According to HISS, CMo₂N₂Nb₂ (Imm2) has a calculated bandgap of 0.00 eV.

According to EAM (force field), Fe5PdNi6 (Cmmm) (-3% uniaxial strain along [100]) has an E_strain of 1.590 meV atom⁻¹ and a uniaxial stress (tension positive) of -1.187 GPa.

At the DFT (PBEsol) level, HfHgNi₄ (F4̄3m) shows a density of states within about 0.2 eV of the Fermi energy of 0.694 states/eV per atom, a modulus of rigidity (Hill average) of 85.25 GPa, an E_Hill of 223.6 GPa, a single-crystal elastic constant C11 of 290.7 GPa, a single-crystal elastic constant C12 of 150.8 GPa and a single-crystal elastic constant C44 of 97.30 GPa.

At the PET-OMat-S (machine-learned potential) level, LaZrN2 (P4/mmm) shows a bulk modulus B of 167 GPa.

At the optB88-vdW level, Si₂W₃ (P4/mbm) shows a density of states within about 0.2 eV of the Fermi energy of 0.602 states/eV per atom.

At the HSE06 hybrid DFT level, ordered In₀.₅Ga₂.₅BP₄ (R3m) (uniaxial [0001] strain of +1.6%, laterally clamped) shows a calculated min. direct gap of 0.823 eV.

According to r²SCAN+D3(BJ), C7H7N5O2S (P-1) (at 3 GPa) has a volume of 9.0 Å^3/atom. Experimentally, C7H7N5O2S (P-1) at ambient pressure has a volume of 10.99 Å³/atom (296 K, diffraction).

According to PET-OMat-S (machine-learned potential), In3Ga4N6As (Cm) has a bulk modulus B of 119 GPa.